r²SCAN predicts that Al2Hf4CB in No. 164 has a volume of 17 Å³/atom. N12 gives ZnRhCa in No. 74 a volume of 18 Å³/atom. r2SCAN+SOC predicts that BaSrAl2Ga2O8 in P-3 (+1% biaxial strain in the (0001) plane) has a volume of 14 Å³/atom. r2SCAN+D3(BJ)-ATM predicts that Cd2SeS in P-4m2 (3 + 3 superlattice) has a volume of 27 Å³/atom. r2SCAN-L gives Ru2GeO in No. 160 a volume of 13 Å³/atom. Measurements on Ga2O3 (C2/m) find a volume of 10.44 Å³/atom (273 K, diffraction). mBEEF gives corundum-type Ga2O3 a volume of 10 Å³/atom. PET-OMat-S (machine-learned potential) predicts that Sc2ZrIn in Pmmm has a volume of 23 Å³/atom. PET-MAD-S 1.6 (machine-learned potential) gives InLiRbCsH6 in No. 156 (+0.8% biaxial strain in the (0001) plane) a volume of 17 Å³/atom. r²SCAN gives SnCu2Y in No. 225 a volume of 18 Å³/atom. GGA-PBEsol gives MgAs2 in No. 98 (at 4 GPa) a volume of 22 Å³/atom. GGA-PBEsol gives CsRb2AuC4N4 in Cc (remark: doubtful: the cell isn't fully relaxed) a volume of 23 Å³/atom. GGA-PBEsol predicts that LiNbO3-type ZnSnO3 in R3c (+3% biaxial strain in the (11-20) plane) has a volume of 12 Å³/atom. MEAM (force field) predicts that MoPt3 in Pmmn (+1.6% biaxial strain in the (100) plane) has a volume of 15 Å³/atom. WC predicts that antiperovskite Li3OI has a volume of 14 Å³/atom. GGA-PBEsol gives Ga2Al3As5 in I-4m2 a volume of 23 Å³/atom. SCAN+rVV10 predicts that TeSe3O8 in No. 40 (-3% uniaxial strain along [010]) has a volume of 14 Å³/atom.